DFT results

TiBiAl2O6 in P4/mmm
functional: r²SCAN
magnetic moment per atom: 0.10 μB per atom

Y2Mn2O7 in Fd-3m, -2.25% axial strain in the [001] direction
functional: PBEsol
magnetic moment per atom: 0.55 μB per atom
measured: unstrained Y2Mn2O7 (Fd-3m): saturation moment per atom 0.4818 μB (powder, 5 K, magnetization versus field)

MnCoSi2O6 in C2/c
functional: r²SCAN
magnetic moment per atom: 0.00 μB per atom

Ba2CoVO6 in P-3m1
functional: PBE+U
magnetic moment per atom: 0.00 μB per atom

MoCoSi in F-43m, in the HfCoSi lattice
functional: MS2
magnetic moment per atom: 0.32 μB per atom

Y4Fe9Si5 in R3m
functional: PBE
magnetic moment per atom: 0.21 μB per atom

Mn2Pt3Ni3 in P4mm, +3% uniaxial strain along [100], other dimensions held
functional: PBEsol
magnetic moment per atom: 1.17 μB per atom

FePtPd3Ni3 in P-4m2, [001]–[100] shear strain: +1.5%
functional: PBE
magnetic moment per atom: 0.80 μB per atom